{"formula": "Co15Ge16Mg16Sn", "sg": "I-42m", "xc": "r2SCAN meta-GGA", "shear modulus [GPa]": 49, "Young's modulus [GPa]": 124}
{"formula": "Mn3Ni2O8", "sg": "P6_3mc", "xc": "r2SCAN+U", "shear modulus [GPa]": 54, "Young's modulus [GPa]": 147}
{"formula": "Sc3Si2", "sg": "P4/mbm", "xc": "r2SCAN+rVV10", "shear modulus [GPa]": 69, "Young's modulus [GPa]": 167}
{"formula": "rhombohedral AgSbTe2", "xc": "GGA-PBEsol", "shear modulus [GPa]": 22, "Young's modulus [GPa]": 58}
{"formula": "CaCuAs", "sg": "P63/mmc", "xc": "r2SCAN meta-GGA", "shear modulus [GPa]": 50, "Young's modulus [GPa]": 121}
{"formula": "CaFe3O5", "sg": "Cmcm", "xc": "r2SCAN meta-GGA", "shear modulus [GPa]": 82, "Young's modulus [GPa]": 214}
{"formula": "ZrTaOs", "sg": "P4/nmm", "xc": "r2SCAN meta-GGA", "shear modulus [GPa]": 100, "Young's modulus [GPa]": 257}
{"formula": "Ba3Zr2S7", "sg": "I4/mmm", "xc": "r2SCAN meta-GGA", "shear modulus [GPa]": 34, "Young's modulus [GPa]": 86, "experiment": "Ba3Zr2S7 (P42/mnm): Young's modulus = 69 GPa (nanoindentation of a single crystal)"}
{"formula": "K2ZnSnTe4", "sg": "I-42m", "xc": "r2SCAN+rVV10", "shear modulus [GPa]": 14, "Young's modulus [GPa]": 35}
{"formula": "Al3Mg4", "sg": "P6/mmm", "xc": "r2SCAN meta-GGA", "shear modulus [GPa]": 24, "Young's modulus [GPa]": 63}
{"formula": "Ba16HgMn7I48", "sg": "P-1", "xc": "r2SCAN+U+rVV10", "shear modulus [GPa]": 9, "Young's modulus [GPa]": 24}
{"formula": "GdScO3", "sg": "Pnma", "xc": "r2SCAN meta-GGA", "shear modulus [GPa]": 89, "Young's modulus [GPa]": 228}
{"formula": "LaPd3Pt2", "sg": "Cmmm", "xc": "DFT-LDA", "shear modulus [GPa]": 71, "Young's modulus [GPa]": 189}
{"formula": "GaTiTaO6", "sg": "P42nm", "xc": "r2SCAN meta-GGA", "shear modulus [GPa]": 116, "Young's modulus [GPa]": 298}
{"formula": "BaLa2Ru", "sg": "R-3m", "xc": "r2SCAN meta-GGA", "shear modulus [GPa]": 8, "Young's modulus [GPa]": 22}
{"formula": "N24V47Zr", "sg": "Cm", "xc": "r2SCAN meta-GGA", "shear modulus [GPa]": 149, "Young's modulus [GPa]": 379}